{"formula": "NbMoCo4", "sg": "F-43m", "case": "-3.6% biaxial strain in the (001) plane", "xc": "MS2", "N(E) within ~0.2 eV of EF [states/eV per atom]": 1.442}
{"formula": "HZO (HfZrO4)", "sg": "Pmmn, #59", "case": "(001) in-plane biaxial strain of -1%", "xc": "revTPSS", "electron effective mass [m_0]": 0.93}
{"formula": "ZnCoTe2", "sg": "P3m1, #156", "case": "(11-20) in-plane biaxial strain of -0.75%", "xc": "MACE-MPA-0 (machine-learned potential)", "atomic volume [Å^3/atom]": 26.6}
{"formula": "Zn2HfSr", "sg": "P4/mmm, #123", "case": "uniaxial strain ε = -2% along [001]", "xc": "DFT (PBE)", "atomic volume [Å^3/atom]": 22.4}
{"formula": "In3GaPSb3", "sg": "Pmm2", "case": "+2.25% biaxial strain in the (001) plane", "xc": "MACE-MPA-0 (machine-learned potential)", "lowest q = 0 optical phonon frequency ν_opt (minus sign if imaginary) [cm⁻¹]": 43.87}
{"formula": "Ba3B2P4", "sg": "P212121", "xc": "DFT (PBE)", "calculated VBM–CBM gap [eV]": 1.55}
{"formula": "SnSi3", "sg": "P-4m2, #115", "case": "(001) in-plane biaxial strain of +3%", "xc": "PET-OMat-S (machine-learned potential)", "remark": "without LO-TO splitting", "top zone-centre optical mode [cm⁻¹]": 421}
{"formula": "TaSiC2", "sg": "R3m, #160", "xc": "r2SCAN+rVV10", "remark": "doubtful: it includes the strain energy of another functional's geometry", "formation energy per atom [eV/atom]": -0.01}
{"formula": "ZnGeSi2O7", "sg": "C2", "xc": "DFT (PBEsol)", "average distance from the Ge site to its 6 nearest neighbors [Å]": 1.897}
{"formula": "In2NP", "sg": "P3m1", "case": "+3% shear strain between [1-100] and [0001]", "xc": "DFT (PBE)", "mean nearest-neighbour distance [Å]": 2.294, "minimum first-shell distance around N [Å]": 2.192, "longest center-to-vertex distance in the N coordination polyhedron [Å]": 2.321}
{"formula": "Hf2CsP2", "sg": "I4/mmm, #139", "xc": "DFT (PBE)", "N(E) within ~0.2 eV of EF [states/eV per atom]": 0.482}
{"formula": "BiP3", "sg": "R-3m, #166", "case": "external pressure of 2 GPa", "xc": "DFT (PBE)", "calculated VBM–CBM gap [eV]": 0.00}
{"formula": "ZnCdSeTe", "sg": "Pmm2, #25", "xc": "PET-OMat-S+D3(BJ) (machine-learned potential)", "atomic volume [Å^3/atom]": 25.6}
{"formula": "Ni9Pt2Fe", "sg": "P4/mmm, #123", "xc": "CHGNet 0.3.0 (machine-learned potential)", "atomic volume [Å^3/atom]": 11.7}
{"formula": "ZnAl13Co2", "sg": "Amm2, #38", "xc": "LAK", "calculated VBM–CBM gap [eV]": 0.00}
{"formula": "VHfCN", "sg": "P4/mmm", "xc": "RPBE", "N(E) within ~0.2 eV of EF [states/eV per atom]": 0.667}
{"formula": "B1 cesium fluoride", "case": "(001) in-plane biaxial strain of +3%", "xc": "GW (G0W0@PBEsol)", "calculated VBM–CBM gap [eV]": 8.10, "measured": "unstrained CsF (Fm-3m): band gap 10.0 eV"}
{"formula": "hexagonal diamond Si", "sg": "P63/mmc", "xc": "PBEsol0", "calculated VBM–CBM gap [eV]": 1.59, "measured": "band gap 1.2 eV (4-layer polytype, optical transmission)"}
{"formula": "Ta3NbO10", "sg": "Pmm2", "case": "+1.5% biaxial strain in the (001) plane, other dimensions held", "xc": "PET-MAD-S 1.6 (machine-learned potential)", "elastic strain energy [meV/atom]": 7.505, "⟨σ∥⟩ (tension positive) [GPa]": 6.275}
{"formula": "SnGe3Si2N8", "sg": "Pm, #6", "case": "(001) in-plane biaxial strain of +1%", "xc": "DFT (PBE)", "longest center-to-vertex distance in the N coordination polyhedron [Å]": 2.021, "perpendicular strain ε⊥ along the (001) normal [%]": -0.608}
{"formula": "TiZrSiGe", "sg": "Pm, #6", "case": "uniaxial strain ε = +0.8% along [010]", "xc": "DFT (PBEsol)", "N(E) within ~0.4 eV of EF [states/eV per atom]": 0.407, "elastic strain energy [meV/atom]": 0.555, "uniaxial stress σ (positive in tension) [GPa]": 1.385}
{"formula": "CaCd2As2", "sg": "P-3m1", "case": "-1.5% biaxial strain in the (0001) plane, other dimensions held", "xc": "DFT (PBE)", "remark": "without LO-TO splitting", "top zone-centre optical mode [cm⁻¹]": 185}
{"formula": "cubic lead zirconate", "sg": "Pm-3m, #221", "xc": "DFT (PBE)", "compression modulus [GPa]": 156, "measured": "PbZrO3 (orthorhombic (I), Pbam): bulk modulus 154 GPa (Birch-Murnaghan fit with K' fixed at 4, high-pressure X-ray diffraction)"}
{"formula": "Fe8Zn3MgO16", "sg": "P-4m2, #115", "xc": "r2SCAN meta-GGA", "highest spin moment of any atom [μ_B]": 4.120}